Computed values

| compound | space group | system | method | remark | result | observed |
|---|---|---|---|---|---|---|
| trigonal ordered In0.5Ga0.5Se | P3m1 | 2D sheet, 2 layers thick | PET-MAD-S 1.6+D3(BJ) (machine-learned potential) | - | cleaving energy 0.31 J/m2 | - |
| tetragonal TaCo2Al | P4/mmm | - | PBE | doubtful | D(E) averaged from about 0.4 eV below to about 0.4 eV above E_F 0.674 states/eV per atom | - |
| Mg3ZnO4 | R-3m | (11-20) surface, 4.5 Å film | r2SCAN | doubtful: it includes the strain energy of another functional's geometry | surface energy σ 2.39 J/m2 | - |
| cubic cadmium(II) selenide (001) | Fm-3m | 11.3 Å thick film | AM05 | - | D(E) averaged from about 0.2 eV below to about 0.2 eV above E_F 0.134 states/eV per atom | - |
| orthorhombic ordered Sn0.25Si0.75 | Pmn2_1 | - | WC | - | calculated direct band gap 0.203 eV | - |
| BaSrCuO2Br | R3m | (11-20) surface, 4.1 Å film | HSE06 | - | calculated direct band gap 2.875 eV | - |
| rhombohedral GaAlO3 | R3 | - | PBEsol | - | E_f -2.44 eV atom⁻¹ | - |
| hexagonal germanium carbide | P6_3/mmc | 2D sheet, 5 layers thick | LDA+SOC | - | CBM depth below vacuum 4.64 eV | - |
| cubic Zn2HfO4 | Fd-3m | - | MACE-MPA-0 (machine-learned potential) | - | Hill-averaged Poisson ratio 0.354; longitudinal wave speed c_L in a polycrystal 5.238 km/s; S-wave velocity of the polycrystalline material 2.491 km/s; Debye temperature (elastic) 363.8 K | - |
| cubic ordered KBr0.75Cl0.25 | Pm-3m | Se(Br), 1/12 substitution | PBE | - | total spin magnetic moment of the cell 1 Bohr magnetons; largest local magnetic moment (spin contribution) 0.349 Bohr magnetons | - |
| trigonal SnPtS4 | P3m1 | neutral Pt(S) (site 4 of 4), 24 atoms per supercell, pure elements as reference | rev-vdW-DF2 | - | formation energy E_f 1.74 eV | - |
| hexagonal ordered MoSe0.5Te1.5 | P-6m2 | Cl(Se), 1/6 substitution | rev-vdW-DF2 | doubtful | total spin magnetic moment of the cell 0.366 Bohr magnetons; largest local magnetic moment (spin contribution) 0.085 Bohr magnetons | - |
| rock-salt zirconium(III) nitride (001) | - | 13.7 Å thick film | PBEsol | - | surface energy σ 1.58 J/m2 | - |
| tetragonal ordered Zr0.5Ti0.5O2 (100) | I-4m2 | 7.8 Å thick film | PBEsol | - | ionization energy 6.86 eV | - |
| trigonal Pt3NiAl6 (11-20) | P3m1 | 8.3 Å thick film | PBEsol | - | electron work function 4.81 eV | - |
| rhombohedral CdInAlO4 | R3m | - | HSE06 | - | calculated E_gap 2.63 eV | - |
| rutile GeO2 | P42/mnm | (110) surface, 15.7 Å film | r2SCAN | - | CBM depth below vacuum 5.95 eV | - |
| HfTiZr2O8 | Fmm2 | P substituting for O (4-fold site), 1 in 16 | r2SCAN+D3(BJ)-ATM | - | total spin magnetic moment of the cell 1 Bohr magnetons; largest local magnetic moment (spin contribution) 0.356 Bohr magnetons | - |
| orthorhombic ditantalum carbide (001) | Pbcn | 5.4 Å thick film | WC | - | electron work function 3.35 eV | - |
| rock-salt calcium monoselenide | Fm-3m | - | PBEsol | - | volume per atom 25.2 Å3/atom | - |
| monoclinic ordered Mg0.5Zn0.5Cl2 | P2/m | - | HSE06 | - | calculated E_gap 5.90 eV | - |
| calcite-type strontium carbonate | - | - | LDA | - | calculated E_gap 4.76 eV | - |
| SrZrO3 | Pnma | (100) surface, 8.7 Å film | PBEsol | - | calculated E_gap 3.57 eV | - |
| tetragonal GdLaPd2Sb4 | P4mm | - | MACE-MPA-0 (machine-learned potential) | - | volume per atom 25.2 Å3/atom | - |
| tetragonal ordered In0.5Al0.5N | I-42d | neutral O(i), 32 atoms per supercell, pure elements as reference | r2SCAN | doubtful: it includes the strain energy of another functional's geometry | formation energy E_f 1.22 eV | - |
| rhombohedral Zr3CN (0001) | R-3 | 21.1 Å thick film | PBEsol | - | D(E) averaged from about 0.2 eV below to about 0.2 eV above E_F 0.695 states/eV per atom | - |
| orthorhombic ordered Sn0.5Si0.5O2 | Cmmm | - | rVV10 | - | volume per atom 10.3 Å3/atom | - |
| Sb2Ga2YN5 | I-4m2 | - | PBEsol | - | volume per atom 15.1 Å3/atom | - |
| α-elemental iron | - | - | EAM (force field) | - | volume per atom 11.6 Å3/atom | volume = 11.70 Å³/atom (8 K, diffraction) |
| hexagonal Mn3Sn (0001) | P6_3/mmc | 6.5 Å thick film | LDA | - | net magnetization 2.59 Bohr magnetons per atom | - |
| trigonal ordered Cd0.5Zn0.5S | P3m1 | Au(Cd) (site 1 of 2), 12.5% Au substitution | PBEsol | - | lattice parameter a 3.910 angstrom; c 13.10 angstrom; mean distance between the dopant and its 4 nearest neighbours 2.438 angstrom; change in cell volume per atom -1.066 % | - |
| tetragonal ordered Si0.5Ge0.25Sn0.25 | P-4m2 | (001) biaxial strain, ε_∥ = +2.4% | PBEsol0 | - | calculated largest eigenvalue gap in the neighborhood of the Fermi level 1.138 eV; calculated HOMO-LUMO gap 1.138 eV | - |